Calculated properties

formula	symmetry	method	V/N [Å^3/atom]	experimental value
LiZnPS4	I-4	PBEsol	21	volume = 20.96 Å³/atom (diffraction)
MgZn3Sb2S	P4/mmm	PET-MAD-S 1.6 (machine-learned potential)	24	-